Computed values

crystal; symmetry; case; observed; theory; result
Sn₃S₅Se; P3m1, No. 156; (0001) biaxial strain, ε = -2.25%; -; PBE+D3(BJ); "cell length a 3.613 Å; c lattice constant 17.85 Å; crystal density 4.900 g cm⁻³; mean nearest-neighbour (NN) spacing 2.579 Å; min. S–1NN distance 2.567 Å; maximum first-shell S–neighbour separation r_max 2.571 Å"
MoHfSe₅; Pm, No. 6; under 2.5 GPa pressure; -; DFT (PBE); "cell length a 8.725 Å; b 4.329 Å; c lattice constant 9.825 Å; crystal density 6.046 g cm⁻³; mean nearest-neighbour (NN) spacing 2.459 Å"
Na7LiB4O10; P1; -1% biaxial strain in the (001) plane; -; DFT (PBE); "cell length a 6.373 Å; b 6.458 Å; c lattice constant 6.769 Å; crystal density 2.447 g cm⁻³; mean nearest-neighbour (NN) spacing 1.705 Å; min. Li–1NN distance 2.005 Å"
Co₆NbTa; P4/mmm, No. 123; under 4 GPa pressure; -; DFT (PBE); "cell length a 3.618 Å; c lattice constant 7.236 Å; crystal density 11.00 g cm⁻³; mean nearest-neighbour (NN) spacing 2.556 Å; min. Ta–1NN distance 2.558 Å; maximum first-shell Ta–neighbour separation r_max 2.562 Å"
PtReS₂Te₂; Imm2, No. 44; (100) biaxial strain, ε = -2%; -; DFT (PBEsol); "cell length a 6.956 Å; b 7.444 Å; c lattice constant 10.36 Å; crystal density 8.678 g cm⁻³; mean nearest-neighbour (NN) spacing 2.453 Å; min. Re–1NN distance 2.320 Å"
SnAlCu₆; Pmm2, No. 25; -; -; DFT (PBEsol); "cell length a 4.239 Å; b 5.317 Å; c lattice constant 4.589 Å; crystal density 8.461 g cm⁻³; mean nearest-neighbour (NN) spacing 2.559 Å; min. Sn–1NN distance 2.659 Å"
Pt3S2Se4; P-3m1; -1.5% uniaxial strain along [11-20]; -; PBE+D3(BJ); "cell length a 3.704 Å; c lattice constant 14.45 Å; crystal density 9.428 g cm⁻³; mean nearest-neighbour (NN) spacing 2.468 Å; min. Pt–1NN distance 2.427 Å; maximum first-shell Pt–neighbour separation r_max 2.515 Å"
GaAlP₂; P4̄m2, No. 115; -; -; DFT (PBEsol); "cell length a 3.856 Å; c lattice constant 5.448 Å; crystal density 3.251 g cm⁻³; mean nearest-neighbour (NN) spacing 2.361 Å"
ZnBC; P6̄m2, No. 187; -; -; DFT (PBE); cell length a 2.725 Å
CoFe₆Mn; P4/mmm, No. 123; P4/mmm-ordered, unlike-pair fraction 0%; -; DFT (PBE); "cell length a 5.672 Å; c lattice constant 2.827 Å; crystal density 8.197 g cm⁻³; mean nearest-neighbour (NN) spacing 2.450 Å"
NbN; Fm-3m; at 1.5 GPa; "NbN (cubic, Fm-3m) at ambient pressure: density = 8.47 g/cm³ (298 K); NbN (fcc, Fm-3m) at ambient pressure: a = 4.4 Å"; DFT (PBEsol); "cell length a 4.372 Å; crystal density 8.498 g cm⁻³; mean nearest-neighbour (NN) spacing 2.186 Å; min. Nb–1NN distance 2.186 Å; maximum first-shell Nb–neighbour separation r_max 2.186 Å; (V − V0)/V0 -0.443 %"
Co4Al3C2; P4/mmm; -; -; DFT (PBE); "cell length a 8.157 Å; c lattice constant 2.737 Å"
PdPtTe2; P-3m1; at 4 GPa; -; DFT (PBEsol); "cell length a 4.163 Å; c lattice constant 5.548 Å; crystal density 11.10 g cm⁻³; mean nearest-neighbour (NN) spacing 2.764 Å; min. Pd–1NN distance 2.774 Å; maximum first-shell Pd–neighbour separation r_max 2.789 Å"
Ti2NbMoS8; C2/m; -; -; DFT (PBEsol); "cell length a 11.43 Å; b 6.873 Å; c lattice constant 6.628 Å; crystal density 4.149 g cm⁻³; mean nearest-neighbour (NN) spacing 2.411 Å; ∠(a, c) of the conventional cell 123.7 °"
Zr₂CoO₅; Cmcm, No. 63; -; -; PBE+U; "cell length a 4.002 Å; b 10.43 Å; c lattice constant 10.59 Å"
Mn3Co3AsSbP; P-6; -; -; DFT (PBE); "cell length a 6.164 Å; c lattice constant 3.607 Å; crystal density 7.966 g cm⁻³; mean nearest-neighbour (NN) spacing 2.341 Å; min. Mn–1NN distance 2.453 Å; maximum first-shell Mn–neighbour separation r_max 3.100 Å"
indium(II) selenide; -; 2D sheet; -; DFT (PBEsol); "cell length a 3.984 Å; mean nearest-neighbour (NN) spacing 2.636 Å; geometric thickness (center to center of the outermost atoms) 5.341 Å"
Al₄SbAs₃; P4̄3m, No. 215; -; -; DFT (PBEsol); "cell length a 5.804 Å; crystal density 3.860 g cm⁻³; mean nearest-neighbour (NN) spacing 2.499 Å; min. As–1NN distance 2.484 Å; maximum first-shell As–neighbour separation r_max 2.484 Å"
B1 sodium bromide; -; under 3 GPa pressure; NaBr (cubic, Fm-3m) at ambient pressure: a = 5.973 Å (298 K, asymmetric X-ray film method), density = 3.202 g/cm³ (single crystal, 300 K); DFT (r2SCAN); "cell length a 5.729 Å; crystal density 3.635 g cm⁻³; mean nearest-neighbour (NN) spacing 2.864 Å; min. Br–1NN distance 2.864 Å; maximum first-shell Br–neighbour separation r_max 2.864 Å; (V − V0)/V0 -9.924 %"
TaNbSe8; P422; -1.5% biaxial strain in the (001) plane; -; DFT (PBE); "cell length a 5.898 Å; c lattice constant 6.494 Å; crystal density 6.658 g cm⁻³; mean nearest-neighbour (NN) spacing 2.574 Å; min. Ta–1NN distance 2.682 Å; maximum first-shell Ta–neighbour separation r_max 2.682 Å"
FeCoNi2B4; Pm; -; -; DFT (PBE); "cell length a 3.926 Å; b 3.008 Å; c lattice constant 5.370 Å; crystal density 7.211 g cm⁻³; mean nearest-neighbour (NN) spacing 1.958 Å; ∠(a, c) of the conventional cell 90.04 °"
InScN₂; C2/m, No. 12; -; -; DFT (PBEsol); "cell length a 10.70 Å; b 3.236 Å; c lattice constant 5.573 Å; crystal density 6.546 g cm⁻³; mean nearest-neighbour (NN) spacing 2.255 Å; ∠(a, c) of the conventional cell 99.21 °"
O3-ScNaO₂; -; -; a = 3.166, c = 16.27 Å (diffraction); DFT (PBEsol); "cell length a 3.151 Å; c lattice constant 16.23 Å; crystal density 3.570 g cm⁻³; mean nearest-neighbour (NN) spacing 2.201 Å; min. Sc–1NN distance 2.127 Å; maximum first-shell Sc–neighbour separation r_max 2.127 Å"
Cu₂SSe; P3m1, No. 156; -; -; DFT (PBEsol); "cell length a 3.800 Å; c lattice constant 16.91 Å; crystal density 5.610 g cm⁻³; mean nearest-neighbour (NN) spacing 2.286 Å; min. Cu–1NN distance 2.264 Å; maximum first-shell Cu–neighbour separation r_max 2.771 Å"
ZrHf₃O₈; P4̄m2, No. 115; -; -; DFT (LDA); "cell length a 3.536 Å; c lattice constant 10.17 Å; crystal density 9.857 g cm⁻³; mean nearest-neighbour (NN) spacing 2.057 Å; min. Hf–1NN distance 2.054 Å; maximum first-shell Hf–neighbour separation r_max 2.310 Å"
boron nitride; P6̄m2, No. 187; (0001) biaxial strain, ε = -1%; "unstrained BN (cubic (cBN), F-43m): density = 3.43 g/cm³ (293 K); unstrained BN (α-BN, graphite type, P-6m2): a = 2.504, c = 6.674 Å"; rev-vdW-DF2; "cell length a 2.487 Å; c lattice constant 6.515 Å; crystal density 2.362 g cm⁻³; mean nearest-neighbour (NN) spacing 1.436 Å; min. B–1NN distance 1.436 Å; maximum first-shell B–neighbour separation r_max 1.436 Å"
LuTlS₂; R3̄m, No. 166; uniaxial strain ε = +2% along [0001]; unstrained LuTlS2 (alpha-NaFeO2 type, R-3m): a = 3.98, c = 22.59 Å; DFT (PBEsol); "cell length a 3.850 Å; c lattice constant 22.61 Å; crystal density 7.612 g cm⁻³; mean nearest-neighbour (NN) spacing 2.802 Å; min. Lu–1NN distance 2.674 Å; maximum first-shell Lu–neighbour separation r_max 2.674 Å"
GaNiLa; P2₁/c, No. 14; -; -; DFT (PBE); "cell length a 6.092 Å; b 6.369 Å; c lattice constant 7.802 Å; ∠(a, c) of the conventional cell 124.0 °"
ZnHgSTe; P3m1, No. 156; -; -; DFT (r2SCAN); "cell length a 4.263 Å; c lattice constant 13.88 Å; crystal density 6.472 g cm⁻³; mean nearest-neighbour (NN) spacing 2.532 Å; min. Hg–1NN distance 2.557 Å; maximum first-shell Hg–neighbour separation r_max 2.820 Å"
Li5CoO4; Aea2; -; -; PBE+U; "cell length a 4.708 Å; b 8.777 Å; c lattice constant 9.409 Å"
mercury(II) sulfide; P6₃mc, No. 186; (0001) biaxial strain, ε = +2.25%; unstrained HgS (phase not stated): density = 8.1 g/cm³; DFT (PBEsol); "cell length a 4.259 Å; c lattice constant 13.32 Å; crystal density 7.385 g cm⁻³; mean nearest-neighbour (NN) spacing 2.572 Å; min. Hg–1NN distance 2.572 Å; maximum first-shell Hg–neighbour separation r_max 2.576 Å"
Ni₁₃Fe₂Mo₁₁; R3̄m, No. 166; -; -; DFT (PBE); "cell length a 4.729 Å; c lattice constant 51.60 Å"